Computed values

magnesium mercury zinc sulfide Mg₂Hg₃ZnS₆ (P3m1, no. 156), cell parameters taken from Cd₂Hg₃ZnS₆ by PBEsol => C33 93.55 GPa, C44 16.21 GPa, Poisson's ratio νH in the Hill approximation 0.340, longitudinal wave velocity of the polycrystalline aggregate 3.861 km/s, transverse elastic wave velocity in the polycrystal 1.901 km/s, θD from the mean sound velocity 219.6 K
ZrTeSe₄ (C2/m, no. 12), (100) in-plane biaxial strain of +1.5% by HSE06+D3 => calculated direct band gap 0.999 eV, reciprocal of the direction-averaged inverse hole effective mass 0.206 mₑ, strain energy 4.345 meV atom⁻¹, mean in-plane stress σ∥ (positive = tensile) 1.713 GPa
Hf2RhNi3Al2 (P3m1) by MACE-MPA-0 (machine-learned potential) => ΔEf -0.71 eV atom⁻¹
Bi₂O₂Se (I4/mmm, no. 139) by LDA (VWN) => reciprocal of the direction-averaged inverse hole effective mass 0.465 mₑ; vs measured: hole mass = 0.3 m_e (single crystal, transverse, ARPES)
CoNi3 (I4/mmm) by LDA => local orbital moment on the most magnetic species 0.071 μB
LaCuAl4Ge2 (R-3m) by AM05 (remark: doubtful: it includes the strain energy of another functional's geometry) => ΔEf -0.35 eV atom⁻¹
ZrNb3C2P2 (P3m1) by HSE06 => calculated band gap Eg 0.00 eV
IrNi5 (P-62m), -1.5% biaxial strain in the (0001) plane by PBEsol => volume per atom 10.9 Å³/atom
Mg₂SOCl₂ (C2, no. 5) by HSE06+D3 => volume per atom 19.0 Å³/atom
Ti₄C₂SnPb (P2/m, no. 10) by r2SCAN => volume per atom 15.4 Å³/atom
C7H5P (Pc), +0.5% uniaxial strain along [010] by HSE06+D3 (remark: doubtful: the cell may not be fully relaxed) => calculated band gap Eg 3.80 eV
Y-Pt-Pd-Sn compound Y₂Pt₃PdSn₂ (P3m1, no. 156) by r2SCAN => ΔEf -1.06 eV atom⁻¹
Ir₇Ge₃Si (P6̄m2, no. 187), cell parameters taken from Pt₇Ge₃Si by r²SCAN+D3(BJ)-ATM => density of states N(E) averaged over approximately EF ± 0.4 eV 0.712 states/eV per atom
Ga₆AlAsSb₆ (R3m, no. 160), (0001) in-plane biaxial strain of -2% by PBEsol => volume per atom 27.0 Å³/atom
C₆H₄BrNO (P2₁, no. 4), under an applied pressure of 1 GPa by r²SCAN+D3(BJ) => frequency of the lowest Γ-point optical mode (negative values denote imaginary frequencies) 44.51 cm-1
strontium nickel oxide Sr₂Ni₃O₈ (C2/m, no. 12) by HSE06 => average distance from the Sr site to its 6 nearest neighbors 2.463 Å
scandium silver oxide ScAg₂O₄ (I4₁/a, no. 88) by MACE-MPA-0 (machine-learned potential) => B0 143 GPa
H₈Zn₃P₂O₁₂ (P2₁/c, no. 14) by PBEsol => frequency of the lowest Γ-point optical mode (negative values denote imaginary frequencies) 72.67 cm-1
Al₃NP₂ (P3m1, no. 156) by PBEsol (remark: without LO-TO splitting) => highest optical phonon frequency at Γ 667 cm-1
Mg2CdZnS4 (P3m1), +2.4% biaxial strain in the (0001) plane by PBEsol => reciprocal of the direction-averaged inverse hole effective mass 0.640 mₑ, strain energy 7.808 meV atom⁻¹, mean in-plane stress σ∥ (positive = tensile) 2.399 GPa
C3H5N5 (P21/c), at 1 GPa by DD-RSH-CAM => calculated band gap Eg 6.99 eV
calcium iron bismuth oxide Ca₂FeBiO₆ (C2/m, no. 12) by r2SCAN (remark: not the ground state) => density of states N(E) averaged over approximately EF ± 0.2 eV 0.034 states/eV per atom, spin polarisation near the Fermi level 63.78 %, largest local magnetic moment (spin contribution) 4.067 μB
Ag9Cu (P4/m) by GFN1-xTB (tight binding) => B0 110 GPa
CMn₂ (C2/m, no. 12), AFM ↑↑↓↓ by PBEsol => calculated band gap Eg 0.00 eV
ScCr4C4 (I4/m), at 4 GPa by r2SCAN => unit cell dimension a 7.718 Å, lattice constant c 3.045 Å, density ρ 5.510 g/cm^3, average nearest-neighbor distance ⟨dNN⟩ 1.949 Å, shortest center-to-vertex distance in the Cr coordination polyhedron 1.881 Å, distance from Cr to its farthest first-shell neighbor 1.942 Å
Cs2AgRhCl6 (Fm-3m), on the lattice of Rb2AgRhCl6 by PBEsol => effective mass of electrons 0.41 mₑ
bismuth fluoride BiF₃ (P6₃/mmc, no. 194), under an applied pressure of 2.5 GPa by r²SCANh => onset of the high-absorption region (α ≥ 10/μm) 6.763 eV, reflectance at 589 nm 9.198 %, refractive index n (λ = 589 nm) 1.871, extinction coefficient κ (λ = 589 nm) 0.000, refractive index n (λ = 193 nm) 2.545, extinction coefficient κ (λ = 193 nm) 0.000; vs measured: BiF3 (cubic, Fm-3m) at ambient pressure: refractive index = 1.74 (at 589 nm)
Nb-Ni-Pt compound Nb₈Ni₃Pt (C2/m, no. 12) by r2SCAN => B0 197 GPa
delafossite YCuO2 (R-3m), +1% biaxial strain in the (0001) plane by r2SCAN => effective mass of electrons 0.69 mₑ
SnSi4CGe4 (I-4m2), +2.25% shear strain between [110] and [001] by PBEsol => calculated band gap Eg 0.00 eV
AgCo (P4/mmm) by RPA@PBEsol (remark: doubtful: it includes the strain energy of another functional's geometry) => ΔEf 0.39 eV atom⁻¹
Rb4K8SbAsBi2 (Imm2), at 4 GPa by HSE06 => calculated band gap Eg 1.01 eV